- C₅H₁₀F₆N₂O₄S₂ (P2₁/c): HSE06+D3(BJ) calculated electronic band gap 7.6 eV
- IBr₃ (P1̄): vdW-DF-cx calculated electronic band gap 1.2 eV
- RhIrSi₂ (P2₁/m), +1% biaxial strain in the (010) plane: SCAN calculated electronic band gap 0.0 eV
- Co₂MoTa (P2₁/m): r²SCAN calculated electronic band gap 0.0 eV
- W₃TaSSe₇ (P3m1), -1% uniaxial strain along [11-20]: HSE06+D3(BJ) calculated electronic band gap 0.0 eV
- C₁₀H₂₄P₂O₄ (C2/m), +2% uniaxial strain along [001]: LDA calculated electronic band gap 3.2 eV
- Al₃Cu₃Ag₂Ni₂ (Cm), at 6 GPa: r²SCAN calculated electronic band gap 0.0 eV
- RbBrCl₂ (R3̄m): GW (G0W0@PBE) calculated electronic band gap 5.0 eV
- ZnCdHg4S2Se4 (Cm), +4.5% biaxial strain in the (100) plane, other dimensions held: vdW-DF2 calculated electronic band gap 0.0 eV
- tetragonal tungsten trioxide (P4/ncc), +2.4% uniaxial strain along [100]: B3LYP calculated electronic band gap 2.0 eV [experimental value: unstrained WO3 (phase not stated): band gap 2.7 eV (indirect, approximate)]
- pretulite (scandium phosphate), +0.8% uniaxial strain along [100]: HSE06 calculated electronic band gap 6.7 eV [experimental value: unstrained ScPO4 (I41/amd): band gap 7.2 eV]
- CuAuK₄AsP (Cm), at 3 GPa: PBEsol calculated electronic band gap 1.0 eV
- Cu₂Na₄PSb (Amm2): DSH calculated electronic band gap 1.4 eV
- InAlAg₂O₄ (P2/m): revM11 calculated electronic band gap 8.0 eV
- ReLi₂I₆ (P3̄1m): MGGAC (remark: not the ground state) calculated electronic band gap 1.4 eV
- AlIn₅P₄As₂ (P3m1), +2% biaxial strain in the (11-20) plane: HSEsol calculated electronic band gap 0.6 eV